* Ge3Si in P3m1: GFN1-xTB (tight binding) cell volume per atom 23.7 Å^3/atom
* WZ gallium arsenide: AM05 cell volume per atom 23.3 Å^3/atom [lab value: GaAs (F-43m): volume = 22.59 Å³/atom (diffraction)]
* Ni2PdPtFe2 in P2/m, #10: EAM (force field) cell volume per atom 12.4 Å^3/atom
* CuPt-ordered In0.5Ga0.5P in R3m, #160: PBE+D3(BJ) cell volume per atom 23.3 Å^3/atom
* Cu4SrCTe in R3m, #160: PBE cell volume per atom 17.1 Å^3/atom
* In4PAsSb2 in R3m, +1% biaxial strain in the (0001) plane: SevenNet-0 (machine-learned potential) cell volume per atom 32.6 Å^3/atom
* TaSTe in R3m: r2SCAN+rVV10 cell volume per atom 23.2 Å^3/atom
* β′-ZnAg in Pm-3m, #221: r2SCAN cell volume per atom 15.5 Å^3/atom [lab value: volume = 15.72 Å³/atom (diffraction)]
* HfAl2CaO6 in R32, #155, under an applied pressure of 5 GPa: r2SCAN cell volume per atom 9.5 Å^3/atom
* Sn7Mn4Tm4 in I4/mmm, #139: PBE cell volume per atom 21.6 Å^3/atom [lab value: volume = 21.54 Å³/atom (diffraction)]
* ordered Hf0.25Zr0.5Ti0.25O2 in C222, #21: PBEsol cell volume per atom 13.4 Å^3/atom
* Co3Mn in Pm-3m, #221: r2SCAN (remark: doubtful) cell volume per atom 11.7 Å^3/atom
* W4Nb in Fmmm, #69, -1% axial strain in the [010] direction: PBEsol cell volume per atom 15.9 Å^3/atom
* cubic BaSnO3 in Pm-3m, started as Pmmm: PBE cell volume per atom 14.5 Å^3/atom [lab value: volume = 13.87 Å³/atom (diffraction)]
* MgCdSn4O6 in P3m1: CHGNet 0.3.0 (machine-learned potential) cell volume per atom 18.3 Å^3/atom
* ReSTe in P-6m2, #187, under an applied pressure of 2 GPa: PBE+D3(BJ) cell volume per atom 19.4 Å^3/atom [lab value: ReSTe (F-43m) at ambient pressure: volume = 21.11 Å³/atom (296 K, diffraction)]
* MgHfB4 in Pmmm: PBEsol cell volume per atom 9.6 Å^3/atom
* Ge2Bi2Te5 in Cm, #8: PET-MAD-S 1.6 (machine-learned potential) cell volume per atom 33.4 Å^3/atom
* alpha-quartz silica in P3_121, #152: MACE-MPA-0 (machine-learned potential) cell volume per atom 13.4 Å^3/atom [lab value: volume = 12.57 Å³/atom (diffraction)]
* MoNi2Cu in Fm-3m: PBEsol cell volume per atom 11.9 Å^3/atom
* Co2FeTe4 in C2/m, #12, under an applied pressure of 2.5 GPa: MACE-MPA-0 (machine-learned potential) cell volume per atom 19.4 Å^3/atom
* GaSrGeH in P3m1, #156: PBEsol cell volume per atom 18.8 Å^3/atom
* SrLaCuO4 in I4mm, -3% biaxial strain in the (001) plane: r2SCAN cell volume per atom 12.8 Å^3/atom
* TiSiP2I2 in Pm, #6, under an applied pressure of 1 GPa: rev-vdW-DF2 cell volume per atom 24.4 Å^3/atom
* M'-yttrium tantalate in P2/c, #13: BLYP cell volume per atom 13.0 Å^3/atom [lab value: volume = 12.22 Å³/atom (diffraction)]
* lithium hydride (LiH) in Fm-3m, #225, -1% (001) biaxial strain: PET-OMAD-S (machine-learned potential) cell volume per atom 7.7 Å^3/atom [lab value: unstrained LiH (Fm-3m): volume = 8.45 Å³/atom (diffraction)]
* ordered Zr0.25Ti0.75O2 in P2, #3: PBE cell volume per atom 11.0 Å^3/atom
* cubic germanium selenide: PBEsol cell volume per atom 21.4 Å^3/atom [lab value: GeSe (Pnma): volume = 22.57 Å³/atom (diffraction)]
* Zn2MgO3 in Cmc2_1, #36: PET-OMat-S (machine-learned potential) cell volume per atom 12.3 Å^3/atom
* Ca3H2I4 in I4/mmm, #139, under an applied pressure of 3 GPa: PET-MAD-S 1.6 (machine-learned potential) cell volume per atom 33.4 Å^3/atom
* InGaNSb in P3m1, #156, under an applied pressure of 1 GPa: rVV10 cell volume per atom 20.7 Å^3/atom
* FeSe in P63/mmc: rev-vdW-DF2 cell volume per atom 15.3 Å^3/atom [lab value: volume = 17.02 Å³/atom (diffraction)]